Compound & Space group & System & Theory & Remark & Result & expt. \\
\hline
Y₃ScO₆ & R-3 & - & DFT (r2SCAN) & - & volume 14.1 Å³ per atom & - \\
ZrNb₂CN₂ & I4/mmm & -1.5% biaxial strain in the (110) plane & DFT (PBEsol) & - & theoretical band gap 0.00 eV & - \\
HfVO4 & Cmmm & +1.6% uniaxial strain along [100] & DFT (PBEsol) & - & net magnetic moment 0.17 μB per atom & - \\
Li₃CuF₆ & Pna2₁ & - & DFT (PBE) & - & lattice constant a 9.723 Å; lattice constant b 8.453 Å; lattice constant c 5.019 Å; density 3.194 g/cm³; mean distance to the nearest neighbour 1.920 Å; shortest distance from Cu to another atom 1.912 Å & - \\
Ti (titanium) & P6/mmm & +1% biaxial strain in the (10-10) plane & PET-OMAD-S (machine-learned potential) & without LO-TO splitting & highest zone-center phonon frequency 201 cm⁻¹ & - \\
Ag₃Sb & P-6m2 & +2% biaxial strain in the (0001) plane & PET-MAD-S 1.6 (machine-learned potential) & - & energy relative to the unstrained cell 4.326 meV/atom; mean in-plane stress, positive in tension 1.553 GPa & - \\
InAl5N5Sb & P3m1 & -2% biaxial strain in the (0001) plane & DFT (r2SCAN) & doubtful & energy relative to the unstrained cell 12.16 meV/atom & - \\
ordered TiSi₀.₇₅Ge₀.₂₅ & Cmmm & - & DFT (LDA) & - & density of states within about 0.2 eV of the Fermi level 0.569 states/eV per atom & - \\
SnSe2 & Fd-3m & - & DFT (LDA) & without LO-TO splitting & highest zone-center phonon frequency 233 cm⁻¹ & - \\
LaAgAl₃ & I4mm & - & DFT (PBE) & - & volume 21.3 Å³ per atom & - \\
TiNbCoAl₅ & P4/mmm & - & DFT (PBE) & - & formation energy -0.29 eV per atom & - \\
ordered Zr₀.₅Ti₀.₅I₄ & P2 & - & PBE+D3(BJ) & doubtful & mean electron effective mass 2.56 electron masses & - \\
Mg₂GeSiO₆ & Cc & - & HSE06@PBE & - & theoretical smallest direct gap 5.703 eV & - \\
CdZnSeTe & P3m1 & - & PET-OMAD-S (machine-learned potential) & - & lowest optical phonon at the zone centre (negative if imaginary) 34.36 cm⁻¹ & - \\
ScPb₂BiO₆ & P4/mmm & - & DFT (PBEsol) & - & volume 14.2 Å³ per atom & - \\
Co₃NiSi₄ & R3 & - & DFT (PBEsol) & - & density of states within about 0.2 eV of the Fermi level 0.389 states/eV per atom & - \\
SnSi₂C₃ & Cm & +0.75% biaxial strain in the (001) plane & DFT (PBE) & - & lattice constant a 17.11 Å; lattice constant b 3.285 Å; lattice constant c 5.670 Å; density 4.667 g/cm³; mean distance to the nearest neighbour 1.941 Å; shortest distance from Sn to its first shell of neighbours 2.101 Å & - \\
Ge2SiN4 & Cc & +1.5% biaxial strain in the (001) plane & PBE0@PBE & - & theoretical band gap 4.49 eV & - \\
beta-GaAlO₃ & C2/m & - & PBE0@PBE & - & theoretical smallest direct gap 5.571 eV & GaAlO3 (alloy, R-3c): band gap 6.45 eV (film, XPS energy-loss onset) \\
orthorhombic La-123 & - & - & DFT (PBE) & doubtful & density of states within about 0.4 eV of the Fermi level 0.381 states/eV per atom & - \\
CSi2O6 & C222 & - & DFT (PBEsol) & - & mean electron effective mass 0.54 electron masses & - \\
CdZn4S5 & R3m & +2.25% uniaxial strain along [0001] & PET-MAD-S 1.6 (machine-learned potential) & - & energy relative to the unstrained cell 3.746 meV/atom; uniaxial stress, positive in tension 2.557 GPa & - \\
CdSn₅O₆ & Cm & - & HSE06+D3(BJ) & - & theoretical smallest direct gap 1.907 eV & - \\
Pb₂ZrSnO₆ & P4mm & - & DFT (LDA) & - & volume 13.7 Å³ per atom & - \\
ordered ScCl₁.₅Br₁.₅ & Pm & - & DFT (PBE) & doubtful & hole mass (harmonic mean over directions) 0.760 m_e & - \\
SbNbO₄ & Pna2₁ & +0.5% biaxial strain in the (001) plane & DFT (PBEsol) & without LO-TO splitting & highest zone-center phonon frequency 879 cm⁻¹ & - \\
TiC (titanium carbide) & P6₃mc & - & DFT (PBE) & - & lowest optical phonon at the zone centre (negative if imaginary) -58.09 cm⁻¹ & - \\
RuNbO₄ & Cmmm & +2.4% biaxial strain in the (001) plane, other dimensions held & MACE-MPA-0 (machine-learned potential) & - & energy relative to the unstrained cell 15.46 meV/atom; mean in-plane stress, positive in tension 8.468 GPa & - \\
β-Si3N4 & P63/m & started as P63/m & HSE06@PBE & - & theoretical band gap 5.78 eV & Si3N4 (amorphous): band gap 5.0 eV (298 K) \\
Li2RhAlO4 & P-3m1 & - & MACE-MPA-0 (machine-learned potential) & - & volume 11.3 Å³ per atom & - \\
LiMoN₂ & R3m & +2% biaxial strain in the (10-10) plane & DFT (PBE) & - & lattice constant a 2.899 Å; lattice constant c 16.33 Å; density 5.415 g/cm³; mean distance to the nearest neighbour 2.094 Å; shortest distance from N to its first shell of neighbours 2.072 Å; longest distance from N to its first shell of neighbours 2.451 Å & unstrained LiMoN2 (R3m): a = 2.867, c = 15.801 Å (powder, neutron diffraction) \\
K₂CuAs & Cmcm & -0.75% biaxial strain in the (001) plane & DFT (PBE) & - & longest distance from Cu to its first shell of neighbours 2.355 Å; strain normal to the (001) plane 0.679 % & - \\